DFT results

crystal & space group & case & measured & method & remark & result \\
\hline
Bi2GeS4 & R-3m & - & - & r2SCAN+D4 & - & E$_{form}$ -0.34 eV per atom \\
Sr5Sn2O9 & P42/mnm & - & - & DFT (r2SCAN) & - & mean atomic volume 15.4 Å³/atom \\
Pt$_{11}$Ge$_{6}$ & Amm2, No. 38 & - & - & DFT (PBEsol) & - & calculated electronic band gap 0.00 eV \\
AgCuAl$_{2}$Te$_{4}$ (100) surface & I$\bar{4}$, No. 82 & - & - & r2SCAN+rVV10 & - & surface energy per unit area 0.74 J/m2 \\
Ni$_{3}$SnSb & P$\bar{6}$m2, No. 187 & - & - & DFT (r2SCAN) & - & mass density 9.05 g/cc; energy relative to the most stable decomposition products 60 meV atom⁻¹; energy of cohesion 4.10 eV per atom; DOS(E$_{F}$) 0.48 per eV per atom \\
brannerite-type CeTi$_{2}$O$_{6}$ & - & - & CeTi2O6 (C2/c): volume = 12.28 Å³/atom (diffraction) & r2SCAN+rVV10 & - & mean atomic volume 12.3 Å³/atom \\
NiMnF$_{8}$ & C2/m, No. 12 & - & - & r2SCAN+rVV10 & the magnetic order is undecided & maximum local magnetic moment 2.23 Bohr magnetons; magnetization 0.10 T; min(E$_{non}$-FM) − E$_{FM}$ -40 meV per magnetic atom \\
SrCu$_{9}$Si$_{4}$ & I4/mcm, No. 140 & slab: large & - & DFT (r2SCAN) & - & E$_{ads}$(H) from r2SCAN -0.26 eV \\
AgIrS2 & R-3m & - & - & r2SCAN+rVV10 & - & bulk modulus K 113 GPa \\
antiperovskite Sr$_{3}$BiN & - & neutral strontium vacancy (V$_{\mathrm{Sr}}$) & - & DFT (r2SCAN) & - & net moment change per monovacancy (ΔM$_{vac}$) 0.00 Bohr magnetons \\
Zn$_{2}$I$_{3}$F & Cmc2$_{1}$, No. 36 & - & - & hybrid DFT (HSE06) & - & mean atomic volume 38.3 Å³/atom \\
SbSiAs4Te3 & P-3 & (01-12) surface & - & DFT (r2SCAN) & - & surface energy per unit area 0.33 J/m2 \\
scandium orthotantalate & P2$_{1}$/c, No. 14 & - & - & DFT (r2SCAN) & - & shear modulus G 100 GPa; E-modulus 257 GPa \\
NbMoO$_{4}$ & P2$_{1}$, No. 4 & - & - & r2SCAN+rVV10 & - & mean atomic volume 11.3 Å³/atom \\
BaPdPtIn$_{2}$ & P4/nmm, No. 129 & - & - & RPBE & −1.20 eV on another face & CO adsorption energy using the revised PBE functional of Hammer, Hansen and Nørskov -0.96 eV \\
NaY$_{3}$CuAu$_{3}$Si$_{4}$ & P6$_{3}$/mmc, No. 194 & - & - & DFT (PBEsol) & - & shear modulus G 38 GPa; E-modulus 99 GPa \\
B$_{2}$CS & I$\bar{4}$2d, No. 122 & beryllium dopant on a boron site (Be$_{\mathrm{B}}$) & - & a hydrogen-like model (on r2SCAN's band mass) & a hydrogen-like estimate & min(E$_{T}$ − E$_{V}$, E$_{C}$ − E$_{T}$) for the deepest defect level 0.07 eV; acceptor level position above E$_{v}$ 0.07 eV \\
RbLa$_{2}$InO$_{5}$ & Pnma, No. 62 & - & - & hybrid DFT (HSE06) & - & calculated electronic band gap 4.32 eV \\
Co$_{7}$Ge$_{2}$Si$_{16}$ & R$\bar{3}$m, No. 166 & - & - & DFT (r2SCAN) & - & mean atomic volume 13.7 Å³/atom \\
Nd$_{3}$MnSi$_{5}$ & P$\bar{6}$2m, No. 189 & neutral manganese vacancy (V$_{\mathrm{Mn}}$) & - & DFT (r2SCAN) & 4f moments left out & net moment change per monovacancy (ΔM$_{vac}$) -3.66 Bohr magnetons \\
ZrAl & R-3m & - & - & DFT (r2SCAN) & - & net magnetic moment μ 0.00 μ_B/atom \\
Ca$_{2}$YN$_{2}$ & R$\bar{3}$m, No. 166 & - & - & r2SCAN+rVV10 & - & bulk modulus K 58 GPa \\
Sr$_{7}$Sn$_{23}$Sb$_{2}$O$_{32}$ (100) surface & P1, No. 1 & - & - & DFT (r2SCAN) & - & surface energy per unit area 0.36 J/m2 \\
Sr$_{5}$Sb$_{2}$As & Pnma, No. 62 & - & - & r2SCAN+rVV10 & - & shear modulus G 24 GPa; E-modulus 60 GPa \\